First-principles data

1. YTaO4 in P-4m2, at 6 GPa: GGA-PBE volume per atom 11.3 A^3/atom; vs lab value: YTaO4 (P2/c) at ambient pressure: volume 12.22 Å³/atom (diffraction)
2. FeCo3PtNi3 in Pmm2, +2.4% uniaxial strain along [010], other dimensions held: MACE-MPA-0 (machine-learned potential) strain energy 7.422 meV/atom, uniaxial tensile stress (negative in compression) 8.124 GPa
3. GaB2N3 in #63: rev-vdW-DF2 electron band mass 0.53 m₀
4. YSc4GaN6 in #5, in the unit cell of YSc4InN6: GGA-PBE mean nearest-neighbour distance 2.253 Å, mean Ga-site bond distance (CN = 6) 2.312 Å